{"formula": "ordered Na2S0.5Se0.5", "sg": "Amm2, no. 38", "xc": "HSE03", "calculated smallest direct gap [eV]": 2.090}
{"formula": "SnNbCa2O6", "sg": "P4/mmm, no. 123", "case": "cell parameters taken from Sr2NbSnO6", "xc": "DFT (PBEsol)", "electronic density of states near the Fermi level (within about 0.2 eV) [states/eV per atom]": 0.323}
{"formula": "Pb3SnGe4", "sg": "P-43m, no. 215", "xc": "PBE+rVV10L", "ΔH_f [eV atom⁻¹]": 0.23}
{"formula": "FeVAs2", "sg": "Pmn21", "xc": "MACE-MPA-0 (machine-learned potential)", "isotropic shear modulus μ (Hill approximation) [GPa]": 73.92, "E_VRH [GPa]": 183.2, "Poisson's ratio (Voigt–Reuss–Hill average)": 0.239, "longitudinal sound velocity v_l (polycrystalline) [km s⁻¹]": 5.427, "shear sound speed (polycrystalline) [km s⁻¹]": 3.177, "elastic Debye temperature θ_D [K]": 429.6}
{"formula": "ZrSiO4", "sg": "P21", "xc": "MACE-MPA-0 (machine-learned potential)", "V/N [Å3/atom]": 10.1, "experimental value": "ZrSiO4 (I41/amd): volume = 10.90 Å³/atom (diffraction)"}
{"formula": "ordered CrW0.5Mo0.5N2", "sg": "Cm, no. 8", "xc": "PET-OMat-S (machine-learned potential)", "ΔH_f [eV atom⁻¹]": -0.46}
{"formula": "TbAg2Ga", "sg": "Fm-3m", "xc": "PET-OMat-S (machine-learned potential)", "ΔH_f [eV atom⁻¹]": -0.32}
{"formula": "Nb3ZrSi4", "sg": "Pmm2, no. 25", "xc": "PET-MAD-S 1.6 (machine-learned potential)", "remark": "without LO-TO splitting", "highest Γ-point phonon frequency [cm^-1]": 391}
{"formula": "ordered Ga0.25Al0.75P0.25As0.75", "sg": "R3m, no. 160", "case": "ε_biax = -1% in the (0001) plane", "xc": "DFT (PBE)", "harmonic mean of the directional hole effective masses [m_0]": 0.209, "E_strain [meV/atom]": 2.382, "half-trace of the in-plane stress tensor (compression negative) [GPa]": -1.649}
{"formula": "Mo2WNb", "sg": "P2/m, no. 10", "xc": "PET-OMat-S (machine-learned potential)", "remark": "without LO-TO splitting", "highest Γ-point phonon frequency [cm^-1]": 253}
{"formula": "zinc-blende CdS", "sg": "F-43m", "case": "at 4 GPa", "xc": "LDA+SOC", "electron effective mass [m_0]": 0.11, "experimental value": "CdS (P63mc) at ambient pressure: electron mass = 0.2 m_e (at Γ)"}
{"formula": "WMoMgBaO8", "sg": "I-4, no. 82", "xc": "DFT (PBE)", "remark": "doubtful: it includes the strain energy of another functional's geometry", "ΔH_f [eV atom⁻¹]": -2.37}